Calculated properties

Cd2ZnPd3Mg3Ba3 (Cm, no. 8)
functional: GGA-PBEsol
longitudinal wave speed cL in a polycrystal: 3.252 km s⁻¹
transverse sound velocity vt of the polycrystalline aggregate: 1.705 km s⁻¹
elastic Debye temperature θD: 190.0 K

MnF2Cl2 (P2/c, no. 13), P = 4.5 GPa
functional: rVV10
magnetic moment: 0.60 μB per atom

Zn5Se3Te2 (C2/m, no. 12)
functional: r²SCAN
ΔEf: -0.40 eV per atom

PbRaSO6 (P312, no. 149)
functional: HSE
ΔEf: -1.25 eV per atom

rhombohedral elemental antimony (R-3m, no. 166), ε_biax = -0.5% in the (11-20) plane
functional: HSE
calculated bandgap: 0.00 eV
measured: unstrained Sb (amorphous): band gap = 0.1 eV

Cu3AsSe3S (R3m, no. 160)
functional: r2SCAN-L
mean atomic volume: 21.0 Å³/atom

SnGe (C2/m), at 8 GPa
functional: r2SCAN+rVV10
calculated bandgap: 0.28 eV

NiPdFe2Mn2 (P2/m, no. 10)
functional: optPBE-vdW
calculated bandgap: 0.00 eV

Hf2NSe (R3m, no. 160)
functional: GGA-PBEsol
remark: without LO-TO splitting
top zone-centre optical mode: 495 1/cm

BiKSTe (R3m, no. 160)
functional: PET-OMat-S+D3(BJ) (machine-learned potential)
Voigt–Reuss–Hill shear modulus: 19.08 GPa
Young's modulus (Voigt–Reuss–Hill average): 48.27 GPa
elastic constant C11: 63.70 GPa
elastic constant C12: 18.80 GPa
elastic constant C13: 23.39 GPa
elastic constant C33: 49.98 GPa

Rb2SeCl4I2 (I4/mmm)
functional: GGA-PBEsol
remark: doubtful
reciprocal of the direction-averaged inverse hole effective mass: 0.955 m0

rhombohedral tungsten disulphide, shear strain of +4.5% between the [1-100] and [11-20] directions
functional: rev-vdW-DF2
remark: doubtful: two programs disagree under rev-vdW-DF2
c-axis lattice thermal conductivity at room temperature: 3.036 W/mK
measured: unstrained WS2 (P63/mmc): thermal conductivity = 1.7 W/(m K) (along c, 295 K)

NiNbBaAs2 (I-4m2, no. 119)
functional: PBEsol+DMFT
largest local d moment surviving at long times in the paramagnet: 0.260 μB
largest instantaneous d-shell moment m_inst: 1.761 μB
quasiparticle mass renormalisation: 1.242

Al3GaP3Sb (Amm2, no. 38)
functional: SOGGA
remark: without LO-TO splitting
top zone-centre optical mode: 416 1/cm

Hg2Cd2Mg2TeS5 (C2, no. 5), uniaxial [010] strain of +3%
functional: MACE-MPA-0 (machine-learned potential)
elastic strain energy: 1.550 meV per atom
longitudinal stress in uniaxial tension (+) or compression (−): 0.638 GPa

Ir2HfB2 (I4/mmm, no. 139)
functional: r²SCAN
ΔEf: -0.72 eV per atom

YLaRbKTe4 (P2/m, no. 10)
functional: DD-RSH-CAM
calculated bandgap: 2.51 eV

NbV2In3 (C2/m)
functional: GGA-PBEsol
remark: without LO-TO splitting
top zone-centre optical mode: 237 1/cm

SnGe9 (R3m, no. 160)
functional: r²SCAN
ΔEf: 0.03 eV per atom

Ga2In3Sc3N8 (P2/m, no. 10)
functional: GGA-PBEsol
calculated bandgap: 1.32 eV

GaIn3Ca2Te8 (Pm, no. 6), ε_biax = +2.4% in the (010) plane
functional: optPBE-vdW
elastic strain energy: 6.871 meV per atom
average of the two in-plane principal stresses (tension taken as positive): 1.283 GPa

CdGe2I6 (C2/m, no. 12)
functional: r2SCAN+rVV10
average nearest-neighbor distance at the 6-coordinate Cd site: 2.996 angstrom

PbClI (P3m1)
functional: r²SCAN
calculated minimum direct energy gap: 3.042 eV

Ag3ZrF7 (Cm)
functional: HSE
calculated minimum direct energy gap: 3.557 eV